DFT results

In the lab, Na2Ga2GeS6 (Fdd2) shows a band gap of 3.29 eV (orthorhombic). Calculations on Na2Ga2GeS6 in Fdd2 with LAK yield a computed least direct gap of 3.40 eV.
In the lab, TbO2 (Fm-3m) shows a formation enthalpy of -971.5 kJ/mol, or -3.356 eV/atom (298 K). Calculations on fluorite TbO2 in Fm-3m (4f electrons in the valence) with r2SCAN+U yield an energy of formation of -3.0 eV per atom.
As measured, CeN (Fm-3m) has a volume of 15.73 Å³/atom (diffraction). With revTPSS, we obtain for rock-salt cerium mononitride a volume of 16 Å³ per atom.
In experiments on HoPO4 (I41/amd), the highest zone-centre phonon is 1055 cm⁻¹ (295 K, micro-Raman). Calculations on xenotime holmium orthophosphate with HSE06 (remark: without LO-TO splitting) yield a top optical phonon of 1077 cm⁻¹.
Measurements on YB4 (P4/mbm) find a = 7.086, c = 4.012 Å (tetragonal). With HSEsol, we obtain for yttrium tetraboride in P4/mbm a lattice constant a of 7.052 Å and a lattice constant c of 3.986 Å.
Experiment gives BeAl6O10 (phase not stated) a formation enthalpy of -1344.9 kcal/mol (298 K). Calculations on BeAl6O10 in P21/c with r²SCAN yield an energy of formation of -3.3 eV per atom.
Experiment gives Bi4Si3O12 (I-43d) a static permittivity of 13.7 (eulytite, single crystal, 298 K). Calculations on bismuth orthosilicate in I-43d with PBEsol yield a static permittivity of 16.
Experiment gives Sb2S3 (Pnma) a band gap of 1.7 eV (orthorhombic stibnite, single crystal, optical absorption). Calculations on stibnite antimony(III) sulfide (r2SCAN+rVV10 optimized structure) with PBE0 yield a computed band gap of 2.4 eV.
When CdF2 (Fm-3m) is measured, the shear modulus is 33 GPa, the Poisson's ratio is 0.358 (fluorite, 295 K, Hill average of single-crystal constants, ultrasonic pulse), the C11 is 184 GPa (fluorite, single crystal, 295 K) and the C12 is 68 GPa (fluorite, single crystal, 300 K, ultrasonic). Calculations on fluorite CdF2 in Fm-3m with revPBE yield an isotropic shear modulus of 22.3 GPa, an isotropic Young's modulus of 61.3 GPa, an isotropic Poisson's ratio of 0.376, an elastic constant C11 of 150 GPa, an elastic constant C12 of 48.1 GPa and an elastic constant C13 of 48.1 GPa.
With PBEsol, we obtain for ScOs2 intermetallic in P63/mmc an energy of formation of -0.4 eV per atom.
As measured, LuIr (Pm-3m) has a volume of 18.50 Å³/atom (diffraction). With r²SCAN, we obtain for CsCl-type LuIr a volume of 19 Å³ per atom.
Experiment gives Cu2ZnSnSe4 (I-4) a highest zone-centre phonon of 236 cm⁻¹ (powder, Raman). With PET-OMAD, harmonic, on a structure that the potential relaxed and DFT didn't, we obtain for stannite-type CZTSe (remark: without LO-TO splitting) a top optical phonon of 222 cm⁻¹.
When CuAl2 (I4/mcm) is measured, the volume is 14.96 Å³/atom (diffraction). With BEEF-vdW, we obtain for θ-copper dialuminide a volume of 15 Å³ per atom.
In experiments on YGa (Cmcm), the volume is 23.79 Å³/atom (diffraction). Calculations on YGa intermetallic in Cmcm with HSE06 yield a volume of 24 Å³ per atom.
Measurements on CdTe (F-43m) find an electronic permittivity of 7.1. Calculations on zinc-blende CdTe in F-43m (on the r2SCAN+rVV10 structure) with HSE06 (remark: on the structure from r²SCAN+rVV10) yield an electronic permittivity of 7.04.
With r2SCAN-L, we obtain for V5Si3 in I4/mcm a net moment of 0.0 μB per atom.
As measured, Y5Sn3 (P63/mcm) has a formation enthalpy of -0.7545 eV/atom (calorimetry). Calculations on Y5Sn3 intermetallic in P63/mcm with HSE06+D3 yield an energy of formation of -1.0 eV per atom.
With HSE06+D3, we obtain for barium samarium titanium oxide (BaSm2Ti4O12) in Pm a lattice constant a of 12.065 Å, a lattice constant b of 7.539 Å, a lattice constant c of 22.144 Å and a cell angle β of 90.37 degrees.
In the lab, WC (P-6m2) shows a formation enthalpy of -41 kJ/mol, or -0.21 eV/atom (simple hexagonal metal sublattice, 298 K). Calculations on hexagonal tungsten carbide with HSEsol yield an energy of formation of -0.2 eV per atom.
Experimentally, In4(P2S6)3 (P21/c) has a volume of 22.39 Å³/atom (diffraction). Calculations on In4(P2S6)3 in P21/c with BLYP (remark: it relaxed far from the starting structure) yield a volume of 46 Å³ per atom.
Experimentally, LaScO3 (Pnma) has a volume of 13.31 Å³/atom (diffraction). With HSE06+D3, we obtain for orthorhombic LaScO3 in Pnma a volume of 13 Å³ per atom.
In experiments on CsBr (Pm-3m), the refractive index is 1.663 (at 10600 nm). With BLYP, we obtain for CsCl-type cesium bromide in Pm-3m (remark: of the electrons alone, at long wavelengths) a refractive index of 1.66 and a birefringence of 0.000.
When BaFeSi4O10 (P4/ncc) is measured, the bulk modulus is 62 GPa (gillespite I (tetragonal), single crystal, isothermal, static compression). With optB88-vdW, we obtain for gillespite I (BaFeSi4O10) a bulk modulus of 87 GPa.
Experiment gives Li2SiO3 (Cmc21) a volume of 9.83 Å³/atom (298 K, diffraction). With SCAN, we obtain for Li2SiO3 in Cmc21 a volume of 10 Å³ per atom.